ZnAs (Pbca) / hybrid DFT (HSE06) / computed smallest direct gap 1.406 eV
cubic Sc4FeRu3 (Im-3m) / DFT-PBEsol / formation energy from the elements -0.4 eV/atom
Mg4SO3 (Amm2) / SCAN+rVV10 / ΔH_mix relative to MgS (P42/mnm) and MgO (P42/mnm) 123.8 meV atom⁻¹
A15 Mo3Pt / MS0 / volume per atom 15 Å^3/atom; vs experiment: volume = 15.50 Å³/atom (diffraction)